HfO4Ta (P2/m) / r²SCAN+D3(BJ) / cell parameter a: 4.330 Å / unit-cell edge length b: 3.176 Å / c-axis length: 5.536 Å / crystal density: 9.239 g/cm3 / average nearest-neighbor distance ⟨dNN⟩: 2.065 Å / conventional-cell β: 90.92 °
BiCaCu (F-43m) / r²SCAN / cell parameter a: 6.642 Å / crystal density: 7.085 g/cm3 / average nearest-neighbor distance ⟨dNN⟩: 2.876 Å / average nearest-neighbor distance around Bi (CN = 4): 2.876 Å
SmOBr (P4/nmm) / rev-vdW-DF2 / cell parameter a: 3.961 Å / c-axis length: 7.633 Å / crystal density: 6.830 g/cm3 / average nearest-neighbor distance ⟨dNN⟩: 2.600 Å / average nearest-neighbor distance around Sm (CN = 4): 2.304 Å; vs measured: a = 3.945, c = 7.904 Å (diffraction), density 6.616 g/cm³
AuO2Rh (R-3m) / r²SCAN / cell parameter a: 3.100 Å / c-axis length: 18.38 Å / crystal density: 10.81 g/cm3 / average nearest-neighbor distance ⟨dNN⟩: 2.053 Å / average nearest-neighbor distance around Rh (CN = 6): 2.049 Å
PRuSe (P21/c) / HSE / cell parameter a: 5.874 Å / unit-cell edge length b: 5.912 Å / c-axis length: 5.964 Å / crystal density: 7.303 g/cm3 / average nearest-neighbor distance ⟨dNN⟩: 2.367 Å / conventional-cell β: 112.1 °; vs measured: density 7.14 g/cm³ (arsenopyrite type, 298 K, X-ray density)
Ge-III / HSE / cell parameter a: 5.932 Å / c-axis length: 7.071 Å / crystal density: 5.816 g/cm3 / average nearest-neighbor distance ⟨dNN⟩: 2.483 Å / average nearest-neighbor distance around Ge (CN = 4): 2.492 Å; vs measured: a = 5.927, c = 6.969 Å (simple tetragonal st12 (Ge-III), X-ray diffraction), density 5880 kg/m³ (γ, tP12, metastable, decompressed from high pressure)
Ca2CuNi3Si2 (P3m1) / r²SCAN / cell parameter a: 3.981 Å / c-axis length: 9.896 Å / crystal density: 4.595 g/cm3 / average nearest-neighbor distance ⟨dNN⟩: 2.450 Å / average nearest-neighbor distance around Si (CN = 6): 2.335 Å
S2Sn (I-42d) / HSE / cell parameter a: 6.029 Å / c-axis length: 9.810 Å / crystal density: 3.405 g/cm3 / average nearest-neighbor distance ⟨dNN⟩: 2.401 Å / average nearest-neighbor distance around S (CN = 2): 2.401 Å; vs measured: S2Sn (α): density 4.5 g/cm³
Fe2PtNi3 (P4/mmm) / GGA-PBEsol / cell parameter a: 2.565 Å / c-axis length: 10.58 Å / crystal density: 11.52 g/cm3 / average nearest-neighbor distance ⟨dNN⟩: 2.493 Å / average nearest-neighbor distance around Fe (CN = 12): 2.508 Å
CHfSiTi (Pm) / r²SCAN / cell parameter a: 4.830 Å / unit-cell edge length b: 3.243 Å / c-axis length: 7.281 Å / crystal density: 7.846 g/cm3 / average nearest-neighbor distance ⟨dNN⟩: 2.225 Å / conventional-cell β: 98.53 °
Co2PtTi (P4/mmm) / GGA-PBEsol / cell parameter a: 3.692 Å / c-axis length: 3.634 Å / crystal density: 12.09 g/cm3 / average nearest-neighbor distance ⟨dNN⟩: 2.590 Å / average nearest-neighbor distance around Pt (CN = 12): 2.597 Å
Bi2Eu4O (I4/mmm) / GGA-PBEsol / cell parameter a: 4.820 Å / c-axis length: 16.72 Å / crystal density: 8.907 g/cm3 / average nearest-neighbor distance ⟨dNN⟩: 2.752 Å / mean nearest-neighbour distance of Eu: 2.569 Å; vs measured: a = 4.954, c = 17.367 Å
CaO / r²SCAN / cell parameter a: 4.809 Å / crystal density: 3.349 g/cm3 / average nearest-neighbor distance ⟨dNN⟩: 2.405 Å / average nearest-neighbor distance around Ca (CN = 6): 2.405 Å; vs measured: a = 4.811 Å (fcc, 298 K), density 3.32 g/cm³ (theoretical density)
PdTa (P4/nmm) / r²SCAN / cell parameter a: 3.288 Å / c-axis length: 6.065 Å / crystal density: 14.56 g/cm3 / average nearest-neighbor distance ⟨dNN⟩: 2.695 Å / average nearest-neighbor distance around Ta (CN = 14): 2.974 Å
Ni5Ti (Cmmm) / r²SCAN / cell parameter a: 3.530 Å / unit-cell edge length b: 10.57 Å / c-axis length: 3.562 Å / crystal density: 8.534 g/cm3 / average nearest-neighbor distance ⟨dNN⟩: 2.472 Å / average nearest-neighbor distance around Ni (CN = 12): 2.500 Å
AlB2-type B2Mg / r²SCAN / cell parameter a: 3.069 Å / c-axis length: 3.497 Å / crystal density: 2.673 g/cm3 / average nearest-neighbor distance ⟨dNN⟩: 2.011 Å / average nearest-neighbor distance around Mg (CN = 12): 2.489 Å; vs measured: a = 3.085, c = 3.521 Å (polycrystal, 298 K, sintered 660 C 48 h, XRD Rietveld refinement), density 2.63 g/cm³ (hexagonal, theoretical density)
Po3Bi2, sheet, two layers, parallel, Po over Po / HSE06+D3 / cell parameter a: 4.443 Å / average nearest-neighbor distance ⟨dNN⟩: 3.162 Å / distance between the outermost atomic planes: 19.28 Å / centre-to-centre interlayer spacing: 11.53 Å
Ga2Sc (P6/mmm) / r²SCAN / cell parameter a: 4.252 Å / c-axis length: 3.366 Å / crystal density: 5.811 g/cm3 / average nearest-neighbor distance ⟨dNN⟩: 2.629 Å / average nearest-neighbor distance around Sc (CN = 14): 3.032 Å
AlBiCsH (P3m1) / HSE / cell parameter a: 4.564 Å / c-axis length: 6.744 Å / crystal density: 5.048 g/cm3 / average nearest-neighbor distance ⟨dNN⟩: 2.242 Å / average nearest-neighbor distance around Bi (CN = 3): 2.790 Å
Se3TaTe (Ama2) / GGA-PBEsol / cell parameter a: 6.447 Å / unit-cell edge length b: 8.445 Å / c-axis length: 8.720 Å / crystal density: 7.631 g/cm3 / average nearest-neighbor distance ⟨dNN⟩: 2.659 Å / average nearest-neighbor distance around Se (CN = 3): 2.663 Å
GaInPSb (P2221) / r²SCAN / cell parameter a: 6.016 Å / unit-cell edge length b: 6.037 Å / c-axis length: 5.982 Å / crystal density: 5.156 g/cm3 / average nearest-neighbor distance ⟨dNN⟩: 2.529 Å / average nearest-neighbor distance around P (CN = 4): 2.519 Å
Ca4CdSn2 (R-3m) / r²SCAN / cell parameter a: 5.386 Å / c-axis length: 26.30 Å / crystal density: 3.846 g/cm3 / average nearest-neighbor distance ⟨dNN⟩: 3.271 Å / average nearest-neighbor distance around Sn (CN = 8): 3.295 Å
Se2V (R3m) / r²SCAN+D3(BJ) / cell parameter a: 3.363 Å / c-axis length: 37.32 Å / crystal density: 5.693 g/cm3 / average nearest-neighbor distance ⟨dNN⟩: 2.489 Å / average nearest-neighbor distance around V (CN = 6): 2.490 Å
Pd4Si (Cmmm) / r²SCAN / cell parameter a: 3.986 Å / unit-cell edge length b: 9.838 Å / c-axis length: 3.880 Å / crystal density: 9.905 g/cm3 / average nearest-neighbor distance ⟨dNN⟩: 2.422 Å / average nearest-neighbor distance around Pd (CN = 2): 2.425 Å; vs measured: Pd4Si (amorphous): density 10.25 g/cm³
BrI5Ti2 (Amm2) / rev-vdW-DF2 / cell parameter a: 6.292 Å / unit-cell edge length b: 12.34 Å / c-axis length: 6.974 Å / crystal density: 4.971 g/cm3 / average nearest-neighbor distance ⟨dNN⟩: 2.702 Å / average nearest-neighbor distance around Ti (CN = 7): 2.769 Å
S2SnZn, freestanding sheet, two stacked monolayers, same orientation, sulfur over hollow sites / r²SCAN+rVV10 / cell parameter a: 3.795 Å / average nearest-neighbor distance ⟨dNN⟩: 2.429 Å / distance between the outermost atomic planes: 12.41 Å / centre-to-centre interlayer spacing: 7.841 Å
Se2Ta (R-3m) / r²SCAN+D3(BJ) / cell parameter a: 3.481 Å / c-axis length: 38.11 Å / crystal density: 8.441 g/cm3 / average nearest-neighbor distance ⟨dNN⟩: 2.590 Å / average nearest-neighbor distance around Ta (CN = 6): 2.590 Å; vs measured: Se2Ta (α): density 8.6 g/cm³
Cu4TiGeSe6 (Cm) / r²SCAN / cell parameter a: 6.853 Å / unit-cell edge length b: 11.66 Å / c-axis length: 6.830 Å / crystal density: 5.436 g/cm3 / average nearest-neighbor distance ⟨dNN⟩: 2.389 Å / conventional-cell β: 108.2 °
GaIrLiNi (F-43m) / r²SCAN / cell parameter a: 5.791 Å / crystal density: 11.20 g/cm3 / average nearest-neighbor distance ⟨dNN⟩: 2.508 Å / average nearest-neighbor distance around Ir (CN = 8): 2.508 Å
CsRhS2 (R-3m) / r²SCAN / cell parameter a: 3.747 Å / c-axis length: 22.16 Å / crystal density: 5.546 g/cm3 / average nearest-neighbor distance ⟨dNN⟩: 2.666 Å / average nearest-neighbor distance around Rh (CN = 6): 2.432 Å
SrNiCuSi (P63mc) / r²SCAN / cell parameter a: 4.060 Å / c-axis length: 10.60 Å / crystal density: 5.222 g/cm3 / average nearest-neighbor distance ⟨dNN⟩: 2.526 Å / average nearest-neighbor distance around Si (CN = 6): 2.375 Å
CaIMgSb, freestanding sheet, two monolayers stacked with a 180° twist, iodine above iodine / HSE06+D3 / cell parameter a: 4.603 Å / average nearest-neighbor distance ⟨dNN⟩: 2.988 Å / distance between the outermost atomic planes: 26.26 Å / centre-to-centre interlayer spacing: 15.25 Å